Calculated properties

The (011) surface plane of monoclinic LuBi3O6 (Pc, #7) was studied in DFT-r2SCAN, where its E_surf equals 0.44 J/m^2.
Within HSE06, on the structure from r²SCAN+rVV10, trigonal RbErMgBr6 (P312, #149) is found to have an ε∞ (HSE06) of 2.66.
rhombohedral ordered K0.5Na0.5Cl (R-3m, #166) was studied in r²SCAN+rVV10, where its ρ_calc equals 2.15 g/cm3, its formation energy with respect to competing phases equals 18 meV/atom and its cohesive energy per atom equals 3.37 eV atom⁻¹. When K0.5Na0.5Cl (alloy, Fm-3m) is measured, the density is 2.0538 g/cm³ (X-ray density from lattice constant).
LaReN2 (I-42d) was studied in DFT-r2SCAN, where its atomic volume equals 14.6 Å3/atom.
trigonal KGa3Al2SnP6 (P3m1, #156) was studied in DFT-HSE06, where its κ_lat (a axis, 300 K, HSE06 BTE) equals 17.89 W m-1 K-1, its bb component of the lattice thermal conductivity tensor at room temperature (BTE with HSE06 force constants) equals 17.89 W m-1 K-1, its HSE06 κph(300 K) along the crystallographic c axis from the Peierls–Boltzmann equation equals 2.45 W m-1 K-1, its Λ50 at room temperature (phonon BTE, HSE06) equals 56.2 nm, its Tr(κL)/3 of the isotope-pure crystal at room temperature from the phonon Boltzmann equation with HSE06 equals 13.39 W m-1 K-1 and its proportion of heat-carrying phonon scattering due to 4-phonon interactions at room temperature (Peierls-Boltzmann equation, HSE06 hybrid functional) equals 10.2 %.
Within DFT-r2SCAN, cubic Ca6GeO8 (Fm-3m, #225) is found to have a ρ_calc of 3.53 g/cm3, a formation energy with respect to competing phases of 71 meV/atom and a cohesive energy per atom of 5.56 eV atom⁻¹.
Within r²SCAN with the gap of HSE06, with independent particles, YAlTeO6 (P-31c) is found to have a maximum principal long-wavelength index of refraction of 1.84 and a single-oscillator energy E0 of 11.5 eV.
triclinic Cs3NiO2(O2) (P-1, #2) was studied in r²SCAN+U, where its formation energy per atom equals -1.19 eV atom⁻¹.
theta-Al2O3 was studied in r²SCAN, quasi-harmonic to first order, where its direction-averaged linear expansion coefficient αL(300 K) computed with the r2SCAN functional equals 4.5 ppm/°C, its average linear thermal expansion coefficient from 300 to 1000 K calculated with r2SCAN equals 6.4 ppm/°C, its r2SCAN-calculated mean Grüneisen constant at room temperature equals 0.96 and its isochoric temperature derivative of pressure at room temperature from r2SCAN equals 2.70 MPa/K. Experiment gives Al2O3 (R-3c) a linear thermal expansion coefficient of 8.5 10⁻⁶/K (cutting-tool ceramic). Experiment gives Al2O3 (α-Al2O3, R-3c) a Grüneisen parameter of 1.27 (298 K).
MgPd2Ag (I4/mmm) was studied in DFT-r2SCAN, where its atomic volume equals 15.9 Å3/atom.
Within DFT-r2SCAN, the (10-14) surface plane of rhombohedral RbB2AsO6 (R-3, #148) is found to have an E_surf of 0.71 J/m^2.
WMo3 (Fm-3m) was studied in r²SCAN, from the Fermi surface, where its average plasma frequency equals 7.37 eV.
monoclinic CdSiO3 (C2/c, #15) was studied in DFT-r2SCAN, where its net spin moment equals 0.00 μB/atom.
Within DFT-r2SCAN, the (10-10) surface plane of hexagonal V2N is found to have a work function of 3.37 eV.
Within DFT-HSE06, tetragonal ZnGaAlSiN4 (I-4, #82) is found to have a calculated Eg of 4.21 eV.
Within Boltzmann equation in PBEsol, cubic AlN (F-43m, #216) (temperature: 300, grain: 20) is found to have an average lattice thermal conductivity at room temperature from the Boltzmann transport equation (PBEsol) of 288.81 W m-1 K-1, a lattice thermal conductivity along the least conductive direction at room temperature (BTE, PBEsol) of 288.81 W m-1 K-1, a lattice thermal conductivity anisotropy κ_max/κ_min at room temperature (PBEsol, BTE) of 1.00, an average fractional linewidth Γ/ω at room temperature from the phonon BTE with PBEsol force constants of 0.19 %, a relative contribution of phonon coherences to the lattice thermal conductivity at room temperature (BTE, PBEsol) of 0.52 % and a directionally averaged κL at room temperature for 20 nm grains from the PBEsol phonon BTE of 38.14 W m-1 K-1. In experiments on AlN (wurtzite, P63mc), the thermal conductivity is 2.5 W/(cm K) (single crystal, 300 K).
Within optB86b-vdW, hexagonal LaBi2Te4I (P63mc, #186) is found to have an atomic volume of 37.4 Å3/atom.
Within r²SCAN+U, orthorhombic K2FeO3 (Cmcm, #63) is found to have a ρ_calc of 3.30 g/cm3 and a formation energy with respect to competing phases of 24 meV/atom.
tetragonal SmNi2As2 (I4/mmm, #139) was studied in r²SCAN+rVV10, where its current spin polarization (I_maj − I_min)/(I_maj + I_min) equals 0.00 %, its Fermi velocity (RMS average) equals 5.98 10⁵ m/s, its minimum plasma frequency over all directions equals 4.18 eV, its ρλ product equals 15.3 10⁻¹⁶ Ω m², its ρλ figure of merit along the optimum axis equals 12.5 10⁻¹⁶ Ω m² and its ρ × λ (worst-case axis) equals 17.2 10⁻¹⁶ Ω m².
orthorhombic GaAs5 (Pbam, #55) was studied in r²SCAN+rVV10, where its atomic volume equals 23.8 Å3/atom.
orthorhombic SiO(SO3) (Pnma, #62) was studied in r²SCAN+rVV10, where its ρ_calc equals 2.45 g/cm3, its formation energy with respect to competing phases equals 88 meV/atom and its cohesive energy per atom equals 5.16 eV atom⁻¹.
hexagonal Hf5CuSb3 (P63/mcm, #193) (spin-orbit: if heavy) was studied in the Boltzmann equation for a metal (r²SCAN, scaled by Ziman's formula, with PBEsol's spin-orbit correction), where its phonon-limited resistivity at 77 K from the Ziman formula (r2SCAN, including any spin-orbit correction) equals 10.30 μΩ cm.
rhombohedral CaY3Te3I2 (R3m, #160) was studied in r²SCAN+rVV10, for the best-conducting or the mean polarisation (remark: above a zero of ε1 at 1.67 eV that is too damped to count), where its lowest plasmon energy ħω_p (highest-conductivity or averaged polarization) equals 2.16 eV.
orthorhombic MgSnN2 (Pmc21, #26) was studied in r²SCAN+rVV10, where its calculated Eg equals 1.43 eV. In the lab, MgSnN2 (alloy, Fm-3m) shows a band gap of 2.3 eV.